First-principles data

We ran DFT-PBEsol on Pt$_{3}$Ru (Pm$\bar{3}$m, no. 221) and found that its volume is 15 Å³ per atom.

Experimentally, GaCaGeH (P3m1) has a volume of 17.90 Å³/atom (diffraction). When GaCaGeH (P3m1, no. 156) is calculated with DFT-PBEsol, the volume is 17 Å³ per atom.

When Sn$_{2}$W (P6$_{2}$22, no. 180) is calculated with CHGNet 0.3.0 (machine-learned potential), the volume is 20 Å³ per atom.

Experimentally, Ag (Fm-3m) has a volume of 16.87 Å³/atom (diffraction). We ran EAM (force field) on Ag (Fm-3m) and found that its volume is 17 Å³ per atom.

We ran PET-OMat-S (machine-learned potential) on PdPtTi$_{2}$Si$_{2}$ (Pmn2$_{1}$, no. 31) and found that its volume is 15 Å³ per atom.

We ran MACE-MPA-0 (machine-learned potential) on Zr$_{2}$La$_{4}$SiO$_{12}$ (R$\bar{3}$, no. 148) and found that its volume is 13 Å³ per atom.

We ran PBE+D3(BJ) on Bi$_{4}$SeS$_{3}$Cl$_{4}$ (Pm, no. 6) and found that its volume is 26 Å³ per atom.

When Ga$_{4}$In$_{4}$Se$_{6}$TeS (Amm2, no. 38) is calculated with DFT-PBEsol, the volume is 25 Å³ per atom.

We ran PET-OMAD-S (machine-learned potential) on ZrSiC$_{2}$ (P6$_{3}$mc, no. 186) and found that its volume is 13 Å³ per atom.

When ordered Mg$_{0.5}$Zn$_{0.5}$O (P3m1, no. 156) is calculated with DFT-PBEsol, the volume is 12 Å³ per atom.

We ran MACE-MPA-0 (machine-learned potential) on zinc blende Si$_{0.5}$Ge$_{0.5}$ and found that its volume is 22 Å³ per atom.

When Li2Ca (Fd-3m) is measured, the volume is 28.94 Å³/atom (diffraction). We ran DFT-PBEsol on Li$_{2}$Ca (I4/mmm, no. 139) and found that its volume is 27 Å³ per atom.

We ran PET-OMAD-S (machine-learned potential) on ordered Ga$_{0.4}$Al$_{0.6}$ (Immm, no. 71) and found that its volume is 17 Å³ per atom.

When AgLi (Pm-3m) is measured, the volume is 15.90 Å³/atom (diffraction). When AgLi (P6$_{3}$/mmc, no. 194) is calculated with DFT-PBE, the volume is 17 Å³ per atom.

We ran PET-MAD-S 1.6 (machine-learned potential) on SnCuAg$_{2}$ (P2$_{1}$/m, no. 11) and found that its volume is 17 Å³ per atom.

We ran SevenNet-0 (machine-learned potential) on InPb (C2/m) and found that its volume is 30 Å³ per atom.

We ran DFT-r2SCAN on Sr3Ca (P63/mmc) and found that its volume is 53 Å³ per atom.

When WTiO$_{4}$ (P$\bar{4}$2$_{1}$m, no. 113) is calculated with PET-OMat-S (machine-learned potential) (remark: doubtful: it relaxed to a cell whose proportions differ from the given one's by over 8%), the volume is 12 Å³ per atom.

In the lab, SnO (P4/nmm) shows a volume of 18.13 Å³/atom (296 K, diffraction). We ran optB88-vdW on alpha-SnO and found that its volume is 19 Å³ per atom.

When In2Ga2SbAsBi2 (R3m) is calculated with PET-OMAD-S (machine-learned potential), the volume is 32 Å³ per atom.

Measurements on C (Fd-3m) find a volume of 5.67 Å³/atom (293 K, diffraction). When bct C (I4/mmm) is calculated with PET-MAD-S 1.6+D3(BJ) (machine-learned potential), the volume is 6 Å³ per atom.

We ran DFT-PBE on TiTa (Pm$\bar{3}$m, no. 221) and found that its volume is 18 Å³ per atom.

We ran DFT-PBEsol on Ga$_{2}$In$_{4}$As$_{3}$Sb$_{3}$ (C2, no. 5) and found that its volume is 29 Å³ per atom.

When GaInPSb (Cm, no. 8) is calculated with DFT-PBEsol, the volume is 27 Å³ per atom.

When ordered Hg$_{0.5}$Mg$_{0.5}$Se (P3m1, no. 156) is calculated with MACE-MPA-0 (machine-learned potential), the volume is 29 Å³ per atom.

When Na$_{6}$SiTe (P$\bar{6}$m2, no. 187) is calculated with PET-OMat-S (machine-learned potential), the volume is 29 Å³ per atom.

When Co$_{3}$Si (P6$_{3}$/mmc, no. 194) is calculated with DFT-PBEsol, the volume is 10 Å³ per atom.

When GaInSc$_{2}$O$_{6}$ (R3, no. 146) is calculated with DFT-r2SCAN, the volume is 11 Å³ per atom.

We ran DFT-PBE on InBP$_{2}$ (R3m, no. 160) and found that its volume is 19 Å³ per atom.

As measured, AgAl (R-3m) has a volume of 17.18 Å³/atom (diffraction). We ran PET-MAD-S 1.6 (machine-learned potential) on AgAl (R-3m) and found that its volume is 17 Å³ per atom.

We ran DFT-PBEsol on TiW$_{2}$HfO$_{8}$ (Cmmm, no. 65) and found that its volume is 11 Å³ per atom.

We ran DFT-PBEsol on SnGeO4 (Cmmm) and found that its volume is 11 Å³ per atom.